Relaxed structures from a DFT study of interstitial Pd in MgAl2O4 (Fd-3m)

They can include metastable forms and reference structures, such as a clean host or a free molecule. Learned potentials proposed many of the starting structures, and made any amorphous part.

A periodic cell (Al52Mg26O104Pd), relaxed in r2SCAN:
183
Lattice="12.1271 4.0424 0 4.0424 0 12.1271 0 -12.1271 4.0424" pbc="T T T"
Mg 9.108 1 1.021
O 10.013 -2.156 1.902
O 1.9 -2.107 1.911
O 4.156 0.097 1.93
O 12.222 0.131 1.914
Al 1.998 -4.017 2.048
Al 8.101 -2.042 2.009
Al 6.064 -0.018 2.022
Al 12.124 2.032 2.022
O 3.906 -4.13 2.148
O 6.19 -1.933 2.109
O 7.986 -0.131 2.114
O 10.208 2.158 2.148
Mg 7.083 -5.059 3.04
Mg 3.047 -1.025 3.039
Mg 11.126 -1.026 3.024
O 12.029 -5.968 3.924
O 3.9 -5.922 3.947
O 10.228 -4.185 3.909
O 7.987 -1.932 3.903
O 6.19 -0.129 3.912
O 12.02 2.148 3.928
O 6.177 -8.146 4.02
Al 10.118 -6.084 4.021
O 2.097 -4.114 3.966
Al 12.141 -4.054 4.031
Al 6.088 -2.038 4.016
Al 8.089 -0.019 4.014
Al 10.101 1.981 4.03
Al 6.024 -10.073 4.127
Al 8.076 -8.08 4.064
O 8.211 -6.171 4.149
Al 2.001 -6.041 4.056
Al 4.024 -4.021 4.054
O 5.953 -3.939 4.139
O 4.199 -2.126 4.129
O 12.233 -2.146 4.146
O 1.955 0.134 4.142
O 9.997 0.086 4.136
O 8.176 1.895 4.117
O 4.122 -10.211 4.224
O 1.92 -7.968 4.156
O 9.998 -7.984 4.159
Mg 1.028 -11.115 5.05
Mg 9.092 -3.068 5.005
Mg 5.121 1.042 5.015
Mg 5.006 -7.044 5.066
Mg 13.1 1.065 5.16
O 12.249 -3.946 5.939
O 6.001 -2.133 5.934
O 8.171 0.082 5.913
O 9.932 1.887 5.908
O 5.941 -10.222 5.998
O 8.206 -7.952 5.983
O 1.9 -6.168 5.965
O 9.993 -6.174 5.964
Al 8.064 -6.039 6.022
Al 6.061 -4.038 6.041
O 4.164 -3.92 5.955
Al 4.136 -1.998 6.034
Al 2.154 0.035 6.041
Al 8.07 1.974 6.045
Al 4.03 -10.117 6.093
Al 2.024 -8.077 6.065
Al 10.101 -8.071 6.068
O 6.148 -5.937 6.147
O 7.963 -4.144 6.144
O 10.212 -1.997 6.132
Al 12.111 -2.045 6.056
O 2.301 -1.878 6.103
Al 10.087 -0.048 6.065
O 2.128 -9.99 6.189
O 3.928 -8.188 6.193
O 12.005 -8.17 6.185
O 11.98 -0.161 6.202
O 4.052 -0.077 6.153
Mg 7.07 -9.084 7.065
Mg 3.004 -5.017 7.075
Mg 11.133 -5.049 7.055
Mg 7.112 -1.022 7.081
Pd 12.18 2.755 7.305
O 7.893 -5.897 7.899
O 10.07 -0.305 7.921
O 3.943 -9.979 7.989
O 2.134 -8.182 7.985
O 6.142 -4.14 7.956
O 11.992 -1.982 7.981
O 4.027 -1.899 7.973
Al 2.035 -10.081 8.083
O 10.212 -8.18 8.083
Al 4.04 -8.071 8.09
Al 12.178 -8.07 8.053
Al 6.016 -6.035 8.05
Al 8.039 -4.035 8.07
Al 10.067 -2.109 8.056
Al 4.149 0.034 8.073
Al 14.311 2.045 8.076
O 5.97 -7.949 8.192
O 4.135 -6.156 8.191
O 12.258 -6.148 8.184
O 9.965 -4.004 8.2
O 8.163 -2.191 8.2
Al 12.038 -0.112 8.155
O 6.023 0.132 8.192
O 13.979 0.16 8.188
O 11.501 1.519 8.59
Mg 8.98 -6.918 8.943
Mg 9.308 1.088 9.026
Mg 5.089 -3.029 9.123
Mg 13.138 -3.04 9.122
O 12.267 -7.892 9.915
O 4.176 -7.964 9.996
O 5.971 -6.156 9.978
O 14.08 -6.151 9.991
O 8.185 -3.975 9.996
O 9.988 -2.185 9.997
O 4.211 0.107 9.991
O 13.981 1.93 9.957
Al 6.085 -8.056 10.093
Al 4.05 -6.057 10.11
Al 12.174 -6.035 10.105
Al 10.083 -4.071 10.111
Al 8.103 -2.011 10.107
Al 6.132 0.021 10.106
O 12.292 -0.044 10.143
Al 14.126 -0.011 10.122
O 6.214 -9.951 10.2
O 8.104 -8.164 10.201
O 10.209 -6.078 10.224
O 11.993 -4.177 10.212
O 3.923 -4.136 10.211
O 6.204 -1.898 10.222
O 14.289 -1.929 10.218
O 8.04 -0.088 10.204
Al 12.04 1.965 10.217
Mg 10.284 -8.374 10.429
O 10.076 2.193 10.411
Mg 3.078 -9.098 11.127
Mg 7.051 -5.039 11.143
Mg 15.155 3.044 11.085
Mg 11.07 -1.074 11.174
O 8.005 -9.972 12.012
O 6.206 -8.161 11.995
O 14.437 -8.115 11.999
O 12.017 -5.961 12.019
O 3.954 -5.949 12.017
O 10.204 -4.179 12.012
O 7.988 -1.911 12.018
O 6.2 -0.1 12.017
O 14.283 -0.113 12.035
Al 6.121 -10.087 12.14
Al 12.137 -4.066 12.135
Al 4.042 -4.029 12.132
Al 6.071 -2.002 12.129
Al 14.161 -2.031 12.127
Al 8.105 0.011 12.126
O 12.003 2.134 12.085
O 4.233 -10.186 12.232
Al 8.063 -8.057 12.196
Al 10.093 -6.051 12.193
O 14.052 -3.95 12.223
O 5.941 -3.907 12.247
O 12.247 -2.173 12.242
O 4.145 -2.108 12.233
O 9.924 -7.923 12.289
O 8.166 -6.136 12.272
O 9.996 0.114 12.269
Mg 13.114 -7.178 13.095
Mg 5.064 -7.071 13.146
Mg 9.086 -3.046 13.143
O 5.987 -10.201 14.045
O 12.25 -3.959 14.035
Al 4.065 -10.12 14.139
O 8.156 -7.932 14.086
O 9.975 -6.156 14.08
Al 14.16 -4.079 14.131
O 3.945 -8.212 14.247
Al 10.08 -8.08 14.208
Al 8.057 -6.035 14.176
O 14.266 -6 14.228
O 11.982 -8.215 14.309
O 6.146 -5.923 14.275
Mg 7.094 -9.105 15.189

A periodic cell (Al24Mg12O48Pd, charge -2), relaxed in r2SCAN with forces of up to 0.19 eV/Å left:
85
Lattice="-8.0847 -4.0424 4.0424 -4.0424 4.0424 8.0847 -4.0424 8.0847 -4.0424" pbc="T T T"
Al -3.897 6.035 -1.966
Al -6.359 7.783 -2.018
O -5.85 6.014 -1.765
O -9.915 3.881 -0.239
Al -8.065 4.063 -0.094
O -5.928 7.92 -0.125
O -4.09 1.852 0.044
Al -2.308 2.326 0.028
O -4.089 6.101 -0.011
O -8.031 5.983 0.085
Al -5.991 6.026 0.071
O -6.225 4.152 0.164
Mg -7.085 9.126 0.926
Mg -7.072 1.053 0.97
Mg -10.634 5.018 1.049
O -10.047 1.833 1.814
O -2.589 2.852 1.771
O -8.104 4.215 1.896
O -6.267 6.012 1.922
O -4.102 0.19 1.99
Al -4.201 2.142 2.034
Al -8.088 6.165 2.028
O -8.099 -0.121 2.066
Al -6.232 4.096 2.1
O -8.159 8.06 2.138
O -6.067 2.204 2.155
O -4.46 4.155 2.22
O -9.923 6.304 2.198
O -11.581 3.76 2.29
Mg -5.02 7.048 2.973
Mg -5.272 -1.041 3.069
Mg -9.184 3.029 3.054
O -7.491 -1.77 3.806
O -9.883 0.022 3.794
O -4.221 2.204 3.93
Al -7.972 0.012 4.014
Al -12.041 4.027 4.026
O -6.09 3.969 4.018
O -8.158 6.238 3.964
O -9.953 8.042 3.964
Al -8.044 8.126 4.047
Al -6.108 2.101 4.108
Al -4.135 4.075 4.062
O -11.992 5.965 4.118
Al -10.077 6.123 4.07
O -6.124 8.177 4.087
O -6.081 0.27 4.198
O -7.99 1.943 4.156
O -10.102 4.232 4.243
O -7.907 9.995 4.176
Mg -11.095 9.278 4.937
Pd -8.879 -3.016 5.088
Mg -11.093 0.798 5.167
Mg -7.128 5.104 5.156
O -7.944 0.123 5.917
O -12.014 4.176 5.924
O -6.191 1.978 5.995
O -3.95 4.15 5.967
O -10.216 5.997 5.959
Al -12.11 6.092 5.998
O -7.882 8.178 5.967
Al -6.042 0.102 6.092
Al -8.142 2.005 6.052
O -10.09 2.144 6.106
Al -10.119 4.049 6.067
O -14.01 6.159 6.1
O -12.179 8.002 6.083
O -8.234 3.912 6.211
O -5.914 6.207 6.216
Mg -9.128 -1.062 6.951
Mg -9.162 7.169 7.035
Mg -5.075 3.109 7.211
O -8.437 1.94 7.87
O -12.19 6.186 7.894
Al -10.205 1.941 8.005
O -10.079 3.901 7.953
Al -14.1 6.048 8.02
O -10.312 0.036 8.148
Al -8.221 3.927 8.097
O -12.07 1.914 8.219
O -6.6 3.24 8.359
O -10.151 1.853 9.858
Al -10.085 -0.017 10.006
Al -14.018 4.048 10.022
Al -12.046 2.007 10.149

A periodic cell (Al52Mg26O104Pd, charge -2), relaxed in r2SCAN:
183
Lattice="12.1271 4.0424 0 4.0424 0 12.1271 0 -12.1271 4.0424" pbc="T T T"
Mg 9.097 1.159 0.905
O 2.015 -2.266 1.859
O 9.982 -2.093 1.859
O 4.076 0.102 1.921
O 12.266 0.072 1.907
Al 2.041 -4.094 1.978
Al 8.082 -2.013 2.025
Al 6.04 -0.011 2.012
O 3.953 -4.188 2.102
O 6.16 -1.913 2.131
O 7.971 -0.092 2.105
Al 12.231 1.993 2.053
O 10.3 1.967 2.26
O 12.65 3.772 2.274
Mg 6.966 -5.02 2.983
Mg 2.89 -0.993 3.023
Mg 11.111 -1.025 3.023
O 0.557 -9.836 3.768
O 10.309 -3.987 3.781
O 6.061 -8.249 3.908
O 3.957 -5.911 3.922
O 2.139 -4.145 3.913
O 7.971 -1.937 3.942
O 6.164 -0.106 3.916
Al 7.933 -8.2 4.025
Al 9.811 -5.741 4.041
Al 4.02 -4.006 4.009
Al 12.247 -4.021 3.993
Al 6.034 -2.007 4.042
Al 8.093 -0.022 4.02
O 12.065 2.09 4.009
O 8.035 -6.248 4.069
Al 2.056 -6.019 4.059
O 5.897 -3.897 4.147
O 4.086 -2.099 4.124
O 12.286 -2.103 4.139
O 8.204 1.898 4.128
Al 10.178 1.954 4.099
O 4.042 -10.255 4.159
O 2.044 -7.847 4.188
O 9.997 0.057 4.185
O 9.544 -8.916 4.278
O 1.99 0.17 4.282
Mg 5.021 -7.065 5.039
Pd 11.308 -7.072 5.036
Mg 1.451 -11.12 5.054
Mg 9.111 -3.184 5.141
Mg 5.026 0.968 5.064
Mg 13.164 0.968 5.095
O 9.547 -5.224 5.803
O 5.897 -10.237 5.944
O 4.068 -3.891 5.944
O 12.286 -3.911 5.927
O 5.83 -2.06 5.936
O 8.174 0.093 5.939
Al 9.811 -8.404 6.04
O 8.033 -7.902 6.013
O 1.921 -6.124 5.986
Al 3.967 -1.975 6.05
O 9.991 1.876 5.965
Al 8.082 2.011 6.02
Al 4.046 -10.094 6.114
Al 2.049 -8.035 6.088
Al 7.941 -5.955 6.055
Al 5.921 -3.97 6.105
Al 12.129 -2.035 6.054
Al 10.083 -0.051 6.067
O 3.965 -8.167 6.215
O 6.075 -5.897 6.179
O 7.687 -3.913 6.244
O 2.084 -1.885 6.201
O 10.213 -1.946 6.173
O 3.89 -0.084 6.214
O 12.002 -0.133 6.176
O 2.201 -9.917 6.263
Mg 11.09 -5.113 6.947
Mg 7.069 -1.072 7.03
Mg 6.983 -9.131 7.114
Mg 3.026 -5.032 7.109
O 3.959 -9.968 8.027
O 10.232 -8.259 7.951
O 2.14 -8.161 8.014
O 7.916 -5.908 7.962
O 6.056 -4.151 8.037
O 3.881 -1.905 7.978
O 12.014 -1.927 7.97
O 10.197 -0.142 7.961
Al 2.024 -10.073 8.141
Al 4.032 -8.071 8.113
Al 12.186 -8.09 8.065
Al 6.013 -6.031 8.104
Al 8.034 -4.009 8.07
Al 10.114 -2.058 8.081
Al 4.022 -0.007 8.102
Al 12.107 -0.021 8.073
O 5.942 0.054 8.136
Al 14.109 2.034 8.11
O 5.931 -7.948 8.206
O 4.12 -6.169 8.22
O 12.234 -6.161 8.202
O 9.994 -3.947 8.195
O 8.199 -2.12 8.207
O 14.012 0.116 8.19
O 12.194 1.894 8.188
Mg 9.095 -7.075 9.021
Mg 9.027 0.975 9.021
Mg 4.976 -3.004 9.123
Mg 13.106 -3.037 9.11
O 4.14 -7.965 10.016
O 12.216 -7.958 10.003
O 5.928 -6.177 10.005
O 14.005 -6.125 10.05
O 8.189 -3.943 9.973
O 10.004 -2.149 9.995
Al 6.079 -0.042 10.049
O 4.159 0.096 9.988
O 12.202 0.077 9.961
O 14.002 1.909 9.987
Al 6.054 -8.081 10.092
Al 4.013 -6.056 10.115
Al 12.102 -6.059 10.103
Al 10.095 -4.056 10.082
Al 8.092 -2.043 10.09
Al 14.119 0.019 10.1
Al 12.045 1.975 10.096
O 10.086 2.116 10.134
O 6.164 -10.002 10.169
O 7.97 -8.192 10.163
Al 14.121 -8.045 10.162
O 10.19 -5.968 10.201
O 3.891 -4.156 10.215
O 11.993 -4.158 10.229
O 6.182 -1.952 10.178
O 14.224 -1.901 10.21
O 7.991 -0.157 10.184
Mg 3.036 -9.087 11.144
Mg 11.103 -9.101 11.102
Mg 7.082 -5.068 11.076
Mg 11.088 -0.996 11.123
Mg 15.119 3.083 11.22
O 7.971 -10.003 11.936
O 6.227 -0.212 11.936
O 11.718 1.903 11.932
O 6.173 -8.208 11.972
O 11.989 -5.964 12.031
O 3.897 -5.947 12.005
O 10.191 -4.172 12.016
O 7.98 -1.979 11.981
O 14.225 -0.094 12.002
Al 6.069 -10.145 12.065
O 14.217 -8.176 12.055
Al 8.065 -8.1 12.091
Al 10.079 -6.081 12.107
Al 4.017 -4.044 12.126
Al 12.101 -4.045 12.13
Al 6.068 -2.092 12.089
Al 14.105 -1.987 12.105
Al 8.063 -0.077 12.108
Al 9.947 1.959 12.067
O 4.16 -10.231 12.226
O 9.963 -7.986 12.205
O 8.172 -6.191 12.212
O 5.938 -4 12.187
O 14.015 -3.907 12.204
O 4.177 -2.168 12.241
O 12.198 -2.133 12.23
O 9.892 0.042 12.242
Mg 5.089 -7.039 13.07
Mg 9.088 -3.035 13.135
Mg 13.106 -7.063 13.201
O 6.059 -10.283 13.894
O 8.135 -7.994 14.013
O 9.962 -6.211 14.013
O 12.229 -3.933 14.037
Al 10.032 -8.129 14.112
Al 8.072 -6.088 14.136
Al 14.213 -3.986 14.07
Al 4.115 -10.102 14.154
O 3.987 -8.16 14.159
O 11.938 -8.249 14.248
O 6.188 -5.963 14.244
O 14.274 -5.893 14.257
Mg 6.949 -9.12 15.147

A periodic cell (Al24Mg12O48Pd), relaxed in r2SCAN with forces of up to 0.18 eV/Å left:
85
Lattice="-8.0847 -4.0424 4.0424 -4.0424 4.0424 8.0847 -4.0424 8.0847 -4.0424" pbc="T T T"
Al -4.034 6.066 -2.044
O -5.933 6.159 -1.942
O -5.907 7.946 -0.157
Al -2.042 1.962 -0.072
O -9.964 3.972 -0.075
O -4.126 6.171 -0.134
Al -8.055 4.055 0.028
Al -6.036 6.068 -0.024
O -3.947 1.89 0.075
O -6.139 4.176 0.103
O -7.936 5.945 0.138
Mg -7.063 1.014 1.043
Mg -11.115 5.119 0.987
Mg -6.74 9 1.196
O -3.89 0.039 1.814
O -2.073 1.845 1.771
Al -1.989 -0.028 1.941
O -10.214 1.909 1.904
O -6.131 5.975 1.91
Al -3.965 2.023 1.992
Al -6.004 4.097 1.982
O -7.934 4.165 1.955
O -8.202 -0.124 2.134
O -5.993 2.231 2.117
O -12.203 3.927 2.097
O -4.129 3.946 2.11
Al -8.066 6.059 2.058
Al -10.228 8.006 2.067
O -9.981 6.117 2.213
O -8.11 7.924 2.212
Mg -5.004 -1.169 2.94
Mg -9.161 3.074 2.996
Mg -5.023 7.064 3.066
O -3.411 2.307 3.839
O -8.278 -2.001 3.877
O -10.035 -0.147 3.902
O -10.002 7.972 3.934
Al -6.39 2.283 4.006
Al -12.112 4.044 4.015
O -5.897 3.986 3.951
Al -3.913 4.058 4.029
O -8.194 6.163 3.979
Al -8.162 -0.113 4.059
Pd -4.742 0.853 4.136
O -8.103 1.863 4.131
Al -10.105 6.056 4.071
Al -8.07 8.08 4.058
O -6.144 8.215 4.148
O -7.959 9.996 4.134
O -10.233 4.15 4.175
O -12.031 5.961 4.171
O -6.359 -0.379 4.253
Mg -11.103 1.008 5.021
Mg -11.123 9.105 5.021
Mg -7.092 5.057 5.077
O -3.911 4.121 5.928
O -7.968 8.198 5.941
O -8.101 0.063 5.987
O -6.339 1.895 5.962
O -12.055 4.177 5.958
O -10.217 5.959 5.967
Al -8.189 1.962 6.104
O -8.236 3.909 6.136
Al -10.135 4.044 6.071
Al -12.09 6.104 6.095
O -5.967 6.176 6.124
Al -14.122 8.114 6.075
O -10.052 2.144 6.182
O -13.96 6.245 6.25
O -12.197 8.022 6.208
Mg -5.052 2.965 6.997
Mg -9.25 -1.098 7.123
Mg -9.087 7.087 7.067
O -8.225 2.143 7.977
O -10.013 3.948 7.972
Al -8.08 4.024 8.039
O -12.198 6.203 8.014
Al -10.112 2.057 8.103
O -6.182 4.096 8.091
Al -14.122 6.098 8.114
O -10.105 0.227 8.224
O -12.006 1.907 8.197
O -10.259 1.91 9.994
Al -12.145 1.996 10.095
Al -14.142 4.04 10.091

A periodic cell (Al24Mg12O48Pd, charge +1, atomic moments summing to 1 μB), relaxed in r2SCAN with forces of up to 0.14 eV/Å left:
85
Lattice="-8.0847 -4.0424 4.0424 -4.0424 4.0424 8.0847 -4.0424 8.0847 -4.0424" pbc="T T T"
Al -2.037 4.059 -2.023
Al -4.037 6.076 -2.049
O -6.051 6.178 -1.927
O -9.964 3.928 -0.098
O -4.152 6.182 -0.145
O -5.958 7.978 -0.121
Al -2.042 2.054 0.006
Al -6.004 6.012 0.031
O -3.939 1.943 0.121
Al -8.034 3.966 0.052
O -6.11 4.102 0.143
O -7.869 5.79 0.116
Mg -11.105 5.088 0.962
Mg -7.042 1.003 1.076
Mg -6.975 9.211 1.069
O -3.917 0.121 1.835
O -10.226 1.925 1.898
O -2.152 1.928 1.93
O -7.947 4.113 1.942
O -6.15 5.951 1.92
Al -1.986 0.044 1.989
Al -4.045 2.078 2.044
Al -8.063 6.014 2.03
O -12.24 3.938 2.103
Al -6.045 4.042 2.052
O -9.974 6.163 2.103
O -8.172 7.971 2.097
Mg -4.361 -1.866 2.235
O -8.238 -0.07 2.153
O -5.936 2.143 2.194
O -4.152 3.971 2.16
Mg -9.123 3.041 3.031
Mg -5.053 7.093 3.037
Pd -4.463 -0.201 3.848
O -10.049 -0.077 3.941
O -8.168 6.155 3.917
O -9.925 7.905 3.868
O -8.239 -1.865 3.962
O -4.133 2.246 3.999
O -5.97 3.968 3.965
Al -12.124 4.057 4.029
Al -10.081 6.032 4.013
Al -8.049 8.07 4.017
Al -8.177 0.052 4.068
Al -6.13 2.096 4.098
Al -4.064 4.097 4.076
O -12.014 5.976 4.148
O -6.174 8.218 4.135
O -7.984 9.999 4.13
O -6.389 0.238 4.24
O -8.058 1.981 4.213
O -10.228 4.157 4.155
Mg -10.956 8.984 4.895
Mg -11.135 1.043 5.072
Mg -7.082 5.064 5.083
O -12.029 4.166 5.939
O -10.21 5.975 5.932
O -7.998 8.215 5.924
O -8.042 0.148 6.037
O -6.218 1.936 6.032
O -3.949 4.191 5.995
Al -6.137 -0.001 6.076
Al -8.122 2.038 6.096
Al -10.126 4.055 6.075
Al -12.096 6.08 6.057
O -10.016 2.149 6.218
O -8.21 3.939 6.204
O -13.974 6.235 6.196
O -5.978 6.206 6.186
O -12.206 8.105 6.158
Mg -9.144 -0.998 7.107
Mg -5.061 3.066 7.083
Mg -9.073 7.072 7.062
O -10.009 3.955 7.977
O -12.191 6.166 7.966
Al -10.172 2.045 8.093
O -8.213 2.144 8.124
Al -8.1 4.104 8.058
Al -14.129 6.078 8.098
O -10.238 0.138 8.223
O -12.047 1.945 8.222
O -6.18 4.185 8.186
O -10.252 1.917 10.004
Al -10.153 0.014 10.125
Al -12.134 2.07 10.147

A periodic cell (Al52Mg26O104Pd, charge +2, atomic moments summing to 1.9 μB), relaxed in r2SCAN:
183
Lattice="12.1271 4.0424 0 4.0424 0 12.1271 0 -12.1271 4.0424" pbc="T T T"
Al 6.062 2.022 0.001
Mg 9.091 1.026 1.024
O 1.92 -2.101 1.904
O 10.013 -2.139 1.933
O 4.137 0.111 1.906
O 12.253 0.131 1.921
Al 2.031 -4.031 2.027
Al 8.094 -2.017 2.042
Al 6.073 -0.001 2.032
Al 12.145 2.027 2.004
O 3.935 -4.147 2.139
O 6.186 -1.908 2.14
O 7.987 -0.109 2.142
O 10.244 2.151 2.12
Mg 7.061 -5.043 3.035
Mg 3.051 -1.023 3.043
Mg 11.124 -0.989 3.023
O 6.155 -8.203 3.93
O 3.932 -5.954 3.936
O 10.226 -4.168 3.924
O 2.132 -4.147 3.935
O 7.99 -1.915 3.949
O 6.179 -0.109 3.937
O 12.035 2.14 3.906
Al 8.057 -8.093 4.039
Al 10.038 -6.081 4.013
Al 2.037 -6.048 4.023
Al 4.049 -4.038 4.046
Al 12.127 -4.017 3.984
Al 8.093 -0.004 4.05
Al 10.105 2.02 4.04
O 1.916 -7.971 4.133
O 9.97 -7.989 4.141
O 8.164 -6.181 4.144
O 12.026 -5.979 4.063
O 12.24 -2.126 4.14
Al 6.072 -2.023 4.053
O 8.206 1.911 4.148
O 4.133 -10.226 4.158
O 5.951 -3.93 4.154
O 4.157 -2.13 4.159
O 1.913 0.093 4.164
O 10.014 0.119 4.156
Mg 1.194 -11.264 4.908
Mg 13.149 1.02 5.05
Mg 5.054 -7.076 5.051
Mg 9.115 -3.055 5.078
Mg 5.061 1.008 5.055
O 9.948 -6.205 5.926
O 12.255 -3.955 5.89
O 10.012 1.917 5.95
O 5.947 -10.218 5.96
Al 2.072 -8.059 6.012
O 8.162 -7.987 5.951
O 1.903 -6.176 5.951
O 4.147 -3.929 5.952
O 5.95 -2.131 5.957
Al 12.128 -1.964 6.019
O 8.209 0.118 5.957
Al 4.057 -10.122 6.053
Al 10.036 -8.114 6.053
Al 8.068 -6.058 6.073
Al 6.054 -4.044 6.059
Al 4.048 -2.021 6.066
Al 2.033 -0.016 6.083
Al 10.11 0.016 6.062
O 2.024 -10.002 6.171
O 3.915 -8.213 6.177
O 12.026 -8.059 6.158
O 6.155 -5.959 6.176
Mg 11.784 -5.915 6.217
O 7.955 -4.155 6.174
O 2.131 -1.911 6.183
O 10.236 -1.905 6.186
O 3.932 -0.103 6.175
O 12.036 -0.101 6.188
Mg 7.064 -9.103 7.087
Mg 3.038 -5.04 7.07
Mg 7.066 -1 7.054
Pd 11.855 -4.181 7.946
O 3.915 -9.999 7.963
O 2.079 -8.198 7.975
O 10.224 -8.202 7.967
O 7.952 -5.958 7.977
O 6.148 -4.161 7.971
O 3.93 -1.903 7.977
O 12.034 -1.947 7.988
O 10.238 -0.101 7.979
Al 2.07 -10.158 8.117
Al 4.058 -8.08 8.098
Al 12.123 -8.142 8.117
Al 6.053 -6.067 8.081
Al 8.033 -4.049 8.078
Al 10.031 -1.964 8.098
Al 4.047 0 8.087
Al 12.142 0.03 8.103
Al 14.155 2.024 8.093
O 5.938 -7.98 8.196
O 4.125 -6.18 8.209
O 12.255 -6.235 8.179
O 8.16 -2.113 8.195
O 5.957 0.117 8.184
O 14.046 0.101 8.215
O 12.244 1.916 8.204
O 9.882 -3.87 8.257
Mg 9.114 -7.048 9.078
Mg 5.055 -3.024 9.086
Mg 9.103 1.025 9.084
Mg 13.319 -2.883 9.242
O 4.132 -7.97 9.999
O 12.237 -7.983 10.008
O 5.954 -6.179 9.996
O 14.03 -6.175 10
O 8.159 -3.929 10.011
O 9.99 -2.115 10.01
O 4.172 0.107 10.015
O 12.254 0.101 10.005
O 14.039 1.924 10.002
Al 8.092 -10.094 10.101
Al 6.07 -8.085 10.106
Al 4.086 -6.035 10.143
Al 8.079 -2.021 10.103
Al 6.099 -0.024 10.062
Al 14.179 0.048 10.144
Al 12.124 2.024 10.115
O 6.176 -9.99 10.21
O 7.985 -8.183 10.204
Al 12.128 -6.103 10.167
O 10.236 -5.933 10.222
O 3.965 -4.12 10.244
O 12.038 -4.135 10.183
Al 10.029 -4.025 10.162
O 6.189 -1.928 10.194
O 8.009 -0.118 10.189
O 10.214 2.13 10.217
O 14.34 -1.829 10.308
Mg 3.042 -9.105 11.135
Mg 11.112 -9.101 11.134
Mg 7.061 -5.061 11.127
Mg 11.123 -1.005 11.132
Mg 15.159 3.032 11.12
O 6.265 -0.184 11.938
O 7.98 -9.987 12.01
O 6.177 -8.195 12.013
O 14.26 -8.189 12.025
O 12.035 -5.936 12.03
O 10.236 -4.142 12.026
O 8.01 -1.935 12.008
O 12.008 2.127 12.02
Al 6.072 -10.102 12.124
Al 8.092 -8.075 12.116
Al 10.106 -6.061 12.142
O 3.966 -5.935 12.058
Al 4.062 -4.022 12.147
Al 6.101 -2.055 12.105
O 14.284 -0.074 12.058
Al 8.135 -0.028 12.101
O 4.16 -10.221 12.245
O 10.005 -7.964 12.235
O 8.203 -6.163 12.234
Al 12.14 -4.026 12.161
O 14.05 -3.924 12.239
O 4.18 -2.095 12.244
O 12.261 -2.127 12.242
Al 14.184 -1.989 12.183
O 10.008 0.114 12.248
O 5.967 -3.929 12.251
Mg 5.073 -7.082 13.147
Mg 13.139 -7.082 13.154
Mg 9.107 -3.033 13.157
O 8.198 -7.966 14.027
O 9.999 -6.168 14.039
O 12.25 -3.934 14.05
O 5.959 -10.229 14.057
Al 4.059 -10.132 14.145
Al 10.102 -8.083 14.146
Al 8.09 -6.057 14.147
Al 14.152 -4.049 14.15
O 3.951 -8.23 14.263
O 12.008 -8.196 14.26
O 14.284 -5.971 14.271
O 6.179 -5.947 14.258
Mg 7.095 -9.09 15.138
